DFT (PBE) predicts that the (100) surface of tetragonal BaNi2As2 [I4/mmm] (4.2 Å film) has a DOS within ~0.2 eV of EF of 0.621 states/eV per atom. PET-OMat-S (machine-learned potential) predicts that cubic InMo [Pm-3m, #221] has a mixing energy relative to Mo and In in the Im-3m structure of 587.3 meV/atom. DFT (r2SCAN) gives a (10-10) thin film of barium chloride (about 14 Å thick) an ionisation energy of 7.18 eV. r2SCAN+rVV10 predicts that Fe [Fm-3m] (remark: doubtful) has a DOS within ~0.2 eV of EF of 1.611 states/eV per atom and an average electron speed at the Fermi level of 3.749 10⁵ m/s. MACE-MPA-0 (machine-learned potential) gives triclinic GeCO4 [P1, #1] a GH of 26.52 GPa, a VRH-averaged elastic modulus E of 67.35 GPa and a highest Gamma-point phonon wavenumber of the calculated cell of 1022 1/cm. DFT (r2SCAN) gives an isolated sheet of monoclinic ZnTiAs2S8 [C2, #5] (2 layers) a conduction band minimum below the vacuum level of 5.54 eV. PET-OMAD-S+D3(BJ) (machine-learned potential) gives Cd3Hg3S3Te2Se [P31m] a heat of formation of -0.31 eV per atom. DFT (PBE) predicts that orthorhombic WMoGeSi3 [Amm2, #38] (remark: without LO-TO splitting) has a highest optical phonon frequency at Γ of 402 1/cm. DFT (PBEsol) predicts that tetragonal barium calcium tungstate [I4/m, #87] has a cell volume per atom of 14.5 Å³ per atom. When it is measured, the volume is 14.76 Å³/atom (diffraction). PBEsol+U gives a niobium-on-titanium substitution (6-fold site) in monoclinic ordered Hf0.5Ti0.5O2 [Cm, #8] (25% Nb) a calculated max. energy gap near EF of 2.981 eV and a calculated energy gap between occupied and unoccupied states of 0.174 eV. Measurements on Hf0.5Ti0.5O2 (orthorhombic, Pbcn) find an optical gap of 3.42 eV (film, as deposited, indirect allowed transition, XPS Hf:Ti 0.48:0.52, optical absorption). WC predicts that hexagonal Cs6CuAgO2 [P-6m2, #187] (remark: doubtful: it includes the strain energy of another functional's geometry) has a ΔE_mix vs. P63/mmc Cs3AgO and P63/mmc Cs3CuO of 0.234 meV/atom. DFT-LDA predicts that a neutral germanium vacancy defect in rhombohedral GeBi2Te4 [R3m, #160] (28-atom cell, from the pure elements) (remark: doubtful: it includes the strain energy of another functional's geometry) has an energy of formation of 1.39 eV. DFT-LDA gives monoclinic In8AlGaAs10 [Pm, #6] a calculated bandgap of 0.00 eV. DFT (PBE) predicts that a (001) slab of tetragonal TiNbN2 [I4_1/amd, #141] (4.3 Å film) has a surface energy γ of 1.15 J m-2. PBE+D3(BJ) predicts that an isolated sheet of monoclinic BiSb3Te6 [Cm, #8] (2 layers) has an ionisation energy of 4.72 eV. DFT-LDA gives B2 nickel monoaluminide [Pm-3m, #221] a DOS within ~0.4 eV of EF of 0.406 states/eV per atom. rev-vdW-DF2 gives MnFeP2S6 [C2] a cell volume per atom of 19.0 Å³ per atom. DFT (PBE) gives InBi [F-43m] a cell volume per atom of 40.1 Å³ per atom. When InBi (P4/nmm) is measured, the volume is 29.88 Å³/atom (diffraction). DFT (PBEsol) gives tetragonal SrPd2BiP [I4mm, #107] a lowest q = 0 optical phonon frequency ν_opt (minus sign if imaginary) of -46.20 1/cm. DFT (PBE) gives an aluminum-on-silicon substitution in FeB-type titanium monosilicide [Pnma, #62] (1 in 16) a DOS within ~0.4 eV of EF of 0.441 states/eV per atom. DFT (PBEsol) predicts that hexagonal close-packed palladium has a DOS within ~0.4 eV of EF of 1.889 states/eV per atom. DFT (PBE) gives orthorhombic ordered Si0.5Ge0.5 [Imm2, #44] a cell volume per atom of 22.1 Å³ per atom. DFT (r2SCAN) predicts that a (100) thin film of PdAg3 (about 10 Å thick) has a DOS within ~0.2 eV of EF of 0.272 states/eV per atom. DFT-LDA predicts that a neutral Te vacancy (site 1 of 3) in VMoSTe3 [P3m1] (24-atom cell) has a DOS within ~0.4 eV of EF of 0.460 states/eV per atom, a total spin moment per cell of 0.001 μB and a largest atomic spin magnetic moment of 0.000 μB. DFT (r2SCAN) gives a neutral H interstitial in ZrReSi [P31m] (27-atom cell) a DOS within ~0.4 eV of EF of 0.175 states/eV per atom. DFT (r2SCAN) predicts that the neutral tellurium self-interstitial in sylvanite AuAgTe4 (24-atom cell) has a calculated energy gap between occupied and unoccupied states of 0.000 eV. DFT (PBEsol) gives a neutral oxygen vacancy defect (site 2 of 2) in monoclinic Li2MnO3 (36-atom cell) a total spin moment per cell of 0.000 μB and a largest atomic spin magnetic moment of 2.691 μB. DFT (PBEsol) gives scheelite-type yttrium chromate(V) a unit-cell edge length a of 4.984 Å, a unit-cell edge length c of 11.15 Å, a density ρ of 4.913 g/cm^3, an average nearest-neighbor distance of 1.811 Å and a closest atom–atom distance of 1.708 Å. As measured, YCrO4 (I41/a) has a = 5, c = 11.259 Å (synchrotron powder XRD). DFT-LDA gives hexagonal WSn2 [P6_222, #180] a calculated energy gap between occupied and unoccupied states of 0.000 eV. vdW-DF-cx predicts that a titanium-on-scandium substitution in rhombohedral ScBiFe2O6 [R3, #146] (1 in 4) (remark: not the ground state) has a DOS within ~0.4 eV of EF of 0.322 states/eV per atom, a spin polarization near the Fermi level of -43.36 %, a total spin moment per cell of 38.99 μB and a largest atomic spin magnetic moment of 3.977 μB. DFT-LDA predicts that a (10-10) slab of wurtzite cadmium telluride [P6_3mc, #186] (12.1 Å film) has an ionisation energy of 5.54 eV. As measured, CdTe (F-43m) has an ionisation energy of 5.7 eV. PBE+D3 gives a neutral aluminum vacancy defect in orthorhombic ordered In0.6Al0.4P [Imm2, #44] (30-atom cell, from the pure elements) (remark: doubtful: it includes the strain energy of another functional's geometry) an energy of formation of 4.88 eV.